DFT results

r2SCAN+U predicts that monoclinic FeKMnO4 (P21/m) (temperature: 300) has a 4-phonon to total scattering rate ratio τ_4ph⁻¹/τ_tot⁻¹ for heat-carrying modes (phonon BTE, r2SCAN+U, 300 K) of 7.9 % and a thermal-conductivity-weighted median phonon mean free path Λ_50 at 300 K (Boltzmann transport, r2SCAN with Hubbard U) of 15.9 nm.
Boltzmann transport at a constant relaxation time (r2SCAN's bands fitted to HSE06's, with spin-orbit coupling) predicts that kesterite-type Cu2S4SiZn (temperature: 600, bands: hse06, doping: 21) has an n-type PF_max (600 K, τ = 10 fs) of 5.4 μW/(cm K²), an n-type PF_max (best axis, 600 K, τ = 10 fs) of 5.7 μW/(cm K²), an n-type power factor anisotropy at 600 K (best-axis peak over worst-axis value at the same doping) of 1.2, a thermopower at 600 K for hole doping of 10²¹ cm⁻³ within the constant scattering time approximation of 189 μV/K, a hole conductivity effective mass at p = 10²¹ cm⁻³ and 600 K of 1.81 m0 and a N_v*K* (p = 10²¹ cm⁻³, T = 600 K) of 3.7.
r2SCAN+rVV10 gives rhombohedral Pb4SrTe5 (R-3m) a heat of formation of -0.79 eV/atom.
r2SCAN+rVV10 gives monoclinic Se5SiTeW2 (P2) a volume of 27.0 Å^3/atom.
an NMR calculation (GIPAW in r2SCAN-L, calibrated on measured shifts) predicts that orthorhombic Ba2F6Pd (Cmce) has a ⟨δ(¹⁹F)⟩ of -238 ppm.
r²SCAN gives orthorhombic BiSnTe (Imm2) a volume of 33.9 Å^3/atom.
AMSET without the carriers' screening of phonons (r2SCAN's bands fitted to HSE06's, with spin-orbit coupling) predicts that monoclinic AlBa3N3 (P21/c) (temperature: 900, bands: hse06, carriers: electrons, doping: 19) has an AMSET-predicted Seebeck coefficient α at 900 K for 10¹⁹ cm⁻³ electron doping of -551 μV/K, an AMSET power factor at 900 K and optimal electron doping of 3.3 μW/(cm K²), an n-type PF_max at 900 K (AMSET, best axis) of 6.5 μW/(cm K²), a best-to-worst-axis S²σ ratio at 900 K from AMSET, at the electron concentration that maximizes the best-axis S²σ of 4.9 and a maximum n-type thermoelectric figure of merit at 900 K for an assumed κ_L of 0.27.
r2SCAN+rVV10, at 0 K, by one route predicts that triclinic Cd6Cu3In3S14Sn2 (P1) has a spontaneous polarisation of 7.3 μC cm⁻².
r2SCAN, for the best-conducting or the mean polarisation predicts that orthorhombic O8W3 (Cmmm) has a lowest plasmon energy (best-conducting or mean polarization) of 2.43 eV.
r²SCAN predicts that rock-salt SSc has a heat of formation of -2.11 eV/atom. Measurements on it find a formation enthalpy of -413 kJ/mol (powder, 298 K, mass-loss Knudsen effusion).
r²SCAN predicts that tetragonal As2Be3GeTe2 (P-4m2) has a heat of formation of -0.35 eV/atom.
r²SCAN predicts that chalcopyrite CuGaS2 has a heat of formation of -0.71 eV/atom.